First-principles data

SnZrTe4(110) slab [Imma], d_slab = 11.2 Å
functional: HSEsol
remark: doubtful: this k-mesh is coarse for a metal
electron affinity: 5.3 eV

MgPd3P [P21/m], (010) surface, 3.9 Å film
functional: SOGGA
density of states within about 0.2 eV of the Fermi level: 0.435 states/eV per atom

Cr2WTa(110) slab [Fm-3m], d_slab = 4.3 Å
functional: MACE-MPA-0 (machine-learned potential)
surface energy: 2.4 J/m2

Pt2CaO4 [P4_2/mmc], neutral Pt vacancy (VPt), 28-atom supercell
functional: PBEsol
density of states within about 0.4 eV of the Fermi level: 0.726 states/eV per atom

NiPtSi(100) slab [P4/nmm], d_slab = 12.4 Å
functional: r2SCAN
theoretical band gap: 0.0 eV
lab value: bulk NiPtSi (P-62m): band gap = 0 eV (metallic, no gap)

CuAu3(100) slab [I4/mmm], d_slab = 9.9 Å
functional: HSE12s
work function: 4.8 eV

Zn2Ba3P4(010) slab [C2/m], d_slab = 6.5 Å
functional: PBEsol
remark: doubtful: the gap is so narrow that the bands may be crossed or inverted
theoretical smallest direct gap: 0.090 eV

In6ZnGeN8 [Pm], neutral Ge-on-In antisite defect (GeIn) (site 6 of 6), vs. pure elements, 32 atoms/cell
functional: PET-OMat-S+D3(BJ) (machine-learned potential)
formation energy: -0.4 eV

rhombohedral aluminium carbide [R-3m], Na incorporated on the Al sublattice (NaAl) (1-fold site), 2.78% Na doping
functional: HSE06
remark: doubtful
net spin moment of the cell: 2 μB

CaSnO3 [R-3], Hf substituting for Sn, 1 in 8
functional: r2SCAN
theoretical widest gap near the Fermi level: 3.908 eV
theoretical gap between filled and empty levels: 3.908 eV
lab value: undoped CaSnO3 (R-3): band gap = 4.4 eV (powder, optical absorption)

Zr4Hf3N7 [R3], S incorporated on the N sublattice (SN) (site 2 of 3), 1 out of 14
functional: r2SCAN
lattice constant a: 8.626 Å
lattice constant c: 7.997 Å
mean distance from the doped site to its 6 nearest neighbours: 2.484 Å
change in volume per atom: 3.395 %

TiV2WN2 [Imm2], (100) surface, 5.9 Å film
functional: HSE12
work function: 3.8 eV

RuBaP(101) slab [P4/nmm], d_slab = 14.9 Å
functional: vdW-DF3-opt2
work function: 3.4 eV

Sr3As2 [Immm], (010) surface, 6.0 Å film
functional: HSE06
ionization energy: 3.2 eV

ScSbSeTe2 [C2/m]
functional: HSE06+D3
theoretical smallest direct gap: 1.454 eV
hole mass (harmonic mean over directions): 0.397 m_e

Fe2CuGa3 [P4/mmm]
functional: PBEsol
density of states within about 0.4 eV of the Fermi level: 0.859 states/eV per atom
spin polarisation near the Fermi level: -33.49 %
largest spin moment on one atom: 0.431 μB

Zr2PtGe [P21/m], (100) surface, 10.2 Å film
functional: HISS
remark: doubtful: it includes the strain energy of another functional's geometry
surface energy: 1.9 J/m2

Sr6Te2SeI6 [C2/m]
functional: r2SCAN
theoretical band gap: 3.3 eV

AlPtU [P-62m]
functional: HISS
density of states within about 0.4 eV of the Fermi level: 0.401 states/eV per atom
spin polarisation near the Fermi level: 10.39 %
largest spin moment on one atom: 2.005 μB
lab value: ordered moment = 1.18 μB (for U, 2 K, polarised neutron diffraction in 9.6 T)

La4RhIn [C2/c], (001) surface, 5.6 Å film
functional: HSE06
remark: doubtful: it includes the strain energy of another functional's geometry
surface energy: 0.8 J/m2

GaCsH4 [Pnma], neutral Cs interstitial (Cs(i)), 48-atom supercell
functional: DD-RSH-CAM
remark: doubtful
net spin moment of the cell: 1 μB

Ti8C4NO3 [R-3m]
functional: HSE06
elastic constant C33: 479.4 GPa
elastic constant C44: 170.3 GPa
Poisson's ratio (Hill average): 0.231

Bi3AsS3 [P21/m], (010) surface, 8.2 Å film
functional: LDA
theoretical band gap: 0.6 eV

Mo5Ta3 [Im-3m], Hf incorporated on the Mo sublattice (HfMo) (next to 8 Mo), 1 out of 20
functional: HSE06
density of states within about 0.4 eV of the Fermi level: 0.552 states/eV per atom

Mg2ScSn3 [Cmmm], (100) surface, 9.0 Å film
functional: r²SCAN+D3(BJ)-ATM
work function: 3.9 eV

GaIn3AsSb3(11-20) slab [R3m], d_slab = 4.5 Å
functional: HSE06
electron affinity: 3.5 eV

La2PoTe [P4/mmm]
functional: r2SCAN
bulk modulus: 54 GPa

SnBa3S4 [Pmm2]
functional: HSE06
lattice constant a: 4.423 Å
lattice constant b: 12.42 Å
lattice constant c: 4.557 Å

beta-thorium disilicide
functional: r²SCAN+SOC
volume: 20 Å³/atom
lab value: volume = 20.38 Å³/atom (diffraction)

MoN (molybdenum mononitride) [P3m1], H incorporated on the N sublattice (HN), 1 out of 18
functional: LDA
remark: doubtful: it includes the strain energy of another functional's geometry
substitution energy: 0.9 eV

Ti3HfSi2C6 [P3m1], neutral C vacancy (VC) (site 4 of 6), 48-atom supercell
functional: r2SCAN
remark: doubtful
net spin moment of the cell: 0.377 μB
largest spin moment on one atom: 0.117 μB

Os2Mn8SiGe [C2/m]
functional: r²SCAN+rVV10
remark: doubtful: it includes the strain energy of another functional's geometry
energy of mixing from Mn4OsGe and Mn4OsSi in the Cmmm structure: 2.933 meV/atom